rutile-type H2Mg / r²SCAN / formation enthalpy -0.27 eV atom⁻¹; vs measured: formation enthalpy = -75 kJ/mol, or -0.259 eV/atom (298 K)
γ-CoV2O6 (space group P-1) / r²SCAN+U / formation enthalpy -2.12 eV atom⁻¹
MgGaAlS4 (magnesium gallium aluminum sulfide) (space group I-4, No. 82) / r²SCAN / formation enthalpy -1.23 eV atom⁻¹
C2O4Zn (space group P21/c, No. 14) / r²SCAN / formation enthalpy -1.34 eV atom⁻¹; vs measured: formation enthalpy = -984.7 kJ/mol (powder)
SrUO4 (strontium uranium oxide) (space group R-3m, No. 166) / r²SCAN / formation enthalpy -3.45 eV atom⁻¹; vs measured: formation enthalpy = -1989.6 kJ/mol (α, 298.15 K, solution calorimetry)
V3Ga2C (vanadium gallium carbide) (space group P4132, No. 213) / r²SCAN / formation enthalpy -0.46 eV atom⁻¹
CO4Ti8 (space group P-4m2, No. 115) / r²SCAN / formation enthalpy -1.88 eV atom⁻¹
MgZnPtO4 (space group Imma) / r²SCAN / formation enthalpy -1.65 eV atom⁻¹
X1-Ho2O5Si / r²SCAN / formation enthalpy -3.69 eV atom⁻¹
CoGeTeO6 (space group P-31c) / r²SCAN+U / formation enthalpy -1.46 eV atom⁻¹
Se2Si (space group P21/c, No. 14) / r²SCAN+rVV10 / formation enthalpy -0.50 eV atom⁻¹; vs measured: Se2Si (phase not stated): formation enthalpy = -177.6 kJ/mol (single crystal, 298.15 K, fluorine combustion calorimetry)
ZnMnGa4S8 (zinc manganese gallium sulfide) (space group P-4, No. 81) / r²SCAN / formation enthalpy -0.90 eV atom⁻¹
La5Ta2O12 (lanthanum tantalum oxide) (space group C2/m, No. 12) / r²SCAN / formation enthalpy -3.56 eV atom⁻¹
SrPt2O6 (strontium platinum oxide) (space group P-31m, No. 162) / r²SCAN / formation enthalpy -1.15 eV atom⁻¹
AlCr4Se8 (aluminum chromium selenide) (space group F-43m, No. 216) / r²SCAN / formation enthalpy -0.84 eV atom⁻¹
In4N12P6S (space group Cm, No. 8) / r²SCAN / formation enthalpy -0.43 eV atom⁻¹
Ba4SnS5 (space group I4) / r²SCAN+rVV10 / formation enthalpy -2.04 eV atom⁻¹
BaH2O14P4Si (space group P-1, No. 2) / r²SCAN / formation enthalpy -2.42 eV atom⁻¹
MgGa2SnN4 (magnesium gallium tin nitride) (space group I-42m, No. 121) / r²SCAN / formation enthalpy -0.53 eV atom⁻¹
NiHf2S4 (space group Cm) / r²SCAN / formation enthalpy -1.53 eV atom⁻¹
zinc-blende MnSe (space group F-43m) / r²SCAN / formation enthalpy -0.94 eV atom⁻¹; vs measured: MnSe (α, Fm-3m): formation enthalpy = -171.5 kJ/mol (298.15 K)
Zn2Sc2O5 (zinc scandium oxide) (space group R3m, No. 160) / r²SCAN / formation enthalpy -2.77 eV atom⁻¹
AgBaFS (space group P4/nmm, No. 129) / r²SCAN / formation enthalpy -2.27 eV atom⁻¹
L12 Ir3Ta / r²SCAN / formation enthalpy -0.75 eV atom⁻¹